Calculated properties

compound & symmetry & case & theory & remark & result & experiment \\
\hline
ω-tungsten diboride & - & - & PBEsol & doubtful: the average over energy may be far from the value at the Fermi level itself, and can even change the other way & density of states within about 0.4 eV of the Fermi level 0.272 states/eV per atom & - \\
orthorhombic AuPTeI & Pmc2$_1$, No. 26 & - & optB88-vdW & - & density of states within about 0.4 eV of the Fermi level 0.499 states/eV per atom & - \\
NaLiSn4As4 & P2/m & - & r2SCAN & - & density of states within about 0.4 eV of the Fermi level 0.231 states/eV per atom; highest zone-centre vibration of the computed cell 217.4 cm⁻¹; energy of mixing from NaSn2As2 and LiSn2As2 in the R-3m structure 4.344 meV/atom & - \\
cubic tantalum metal & Im$\bar{3}$m, No. 229 & - & r2SCAN & - & density of states within about 0.4 eV of the Fermi level 1.211 states/eV per atom; Drude plasma energy (mean over directions) 9.115 eV; resistivity times mean free path, ρλ (mean over directions) 4.214 10⁻¹⁶ Ω m² & plasma energy = 7.2 eV (295 K, Drude fit) \\
pyrite-type silicon diphosphide & Pa$\bar{3}$, No. 205 & - & PBE & - & density of states within about 0.4 eV of the Fermi level 0.130 states/eV per atom & - \\
monoclinic Pt$_2$Pd$_2$GeSi$_3$ & Pm, No. 6 & $\mathrm{Au_{Pt}}$ center (next to 3 Ge, 4 Pd and 3 Si), with 12.5% gold & PBEsol & - & density of states within about 0.4 eV of the Fermi level 0.278 states/eV per atom & - \\
rhombohedral Ge$_2$SiC & R3m, No. 160 & $\mathrm{P_{Si}}$ center, 1-in-7 replacement & PBE & - & density of states within about 0.4 eV of the Fermi level 0.146 states/eV per atom & - \\
Co4NiSi10 & C2/m & neutral Si vacancy (site 3 of 5), 45-atom cell & r2SCAN & - & density of states within about 0.4 eV of the Fermi level 0.295 states/eV per atom & - \\
orthorhombic Ti$_3$Ni$_3$Cd$_2$Si & Amm2, No. 38 & - & r2SCAN & - & density of states within about 0.4 eV of the Fermi level 0.667 states/eV per atom & - \\
InAlAsSb & R3m & - & r2SCAN & - & density of states within about 0.4 eV of the Fermi level 0.389 states/eV per atom & - \\
trigonal Ta$_2$W$_2$Se$_5$Te$_3$ & P3m1, No. 156 & - & LDA & doubtful & density of states within about 0.4 eV of the Fermi level 0.442 states/eV per atom & - \\
cubic MoZn$_7$ & Fm$\bar{3}$m, No. 225 & - & PBEsol & - & density of states within about 0.4 eV of the Fermi level 0.276 states/eV per atom & - \\
CsRbSb2O6 & Fm-3m & Sn substituting for Sb, 25% Sn & r²SCAN+rVV10 & - & density of states within about 0.4 eV of the Fermi level 0.312 states/eV per atom & - \\
tetragonal scandium mononitride & I4/mmm, No. 139 & $\mathrm{H_{i}}$ (q = 0) center, 32-atom supercell at +1.6% (001) epitaxial strain & PBEsol & - & density of states within about 0.4 eV of the Fermi level 0.070 states/eV per atom & - \\
monoclinic NbAl$_5$ & C2/c, No. 15 & $\mathrm{Zn_{Al}}$ center (next to 10 Al and 2 Nb), 1-in-30 replacement & PBE & - & density of states within about 0.4 eV of the Fermi level 0.330 states/eV per atom & - \\
Ge4Si3C & P3m1 & neutral Ge-on-Si antisite (site 3 of 3), 32-atom cell & GFN1-xTB (tight binding) & - & density of states within about 0.4 eV of the Fermi level 0.160 states/eV per atom & - \\
VMoN2 & P-6m2 & neutral V vacancy, 32-atom cell & PBEsol & - & density of states within about 0.4 eV of the Fermi level 0.481 states/eV per atom & - \\
cubic ordered Ta$_{0.75}$Nb$_{0.25}$C & Pm$\bar{3}$m, No. 221 & - & PBEsol & doubtful & density of states within about 0.4 eV of the Fermi level 0.322 states/eV per atom & - \\
orthorhombic Nb$_2$Mo$_2$Ge$_3$Si$_5$ & Amm2, No. 38 & $\mathrm{V_{Si}}$ (q = 0) center (next to 1 Ge, 3 Mo, 2 Nb and 4 Si), 36 atoms per supercell & LAK & - & density of states within about 0.4 eV of the Fermi level 0.369 states/eV per atom & - \\
triclinic HfZr$_2$Ti$_3$N$_6$ & P1, No. 1 & - & PBEsol & - & density of states within about 0.4 eV of the Fermi level 0.388 states/eV per atom & - \\
orthorhombic MgAl$_3$B$_8$ & Pmmm, No. 47 & $\mathrm{V_{Al}}$ (q = 0) center (site 2 of 2), 48 atoms per supercell & r2SCAN & - & density of states within about 0.4 eV of the Fermi level 0.101 states/eV per atom & - \\
rhombohedral CoNiSi$_4$ & R$\bar{3}$m, No. 166 & $\mathrm{Ge_{Si}}$ center (10-fold site), 1-in-16 replacement & LDA & - & density of states within about 0.4 eV of the Fermi level 0.223 states/eV per atom & - \\
trigonal ordered PtS$_{0.75}$Se$_{1.25}$ & P3m1, No. 156 & $\mathrm{Sb_{Pt}}$ center (site 4 of 4), 1-in-12 replacement & GFN1-xTB (tight binding) & - & density of states within about 0.4 eV of the Fermi level 0.434 states/eV per atom & - \\
rhombohedral In$_2$NP & R3m, No. 160 & $\mathrm{V_{In}}$ (q = 0) center (next to 1 N), 28 atoms per supercell & PBEsol & - & density of states within about 0.4 eV of the Fermi level 0.136 states/eV per atom & - \\